compound, symmetry, case, method, result, lab value
tetragonal PdK2H4, No. 139, -, r2SCAN, net magnetic moment 0.00 μB per atom, -
tetragonal Sn3PdSr, No. 107, -, PBE, volume 27.0 Å³ per atom, volume 25.77 Å³/atom (diffraction)
monoclinic Co2Ni3Zn2Se7, No. 5, -, r2SCAN, net magnetic moment 0.00 μB per atom, -
Ti2IrAu, I4/mmm, no spin, r2SCAN, density 12.98 g/cm³; cohesive energy 5.59 eV/atom; states at Fermi level 0.89 per eV per atom, -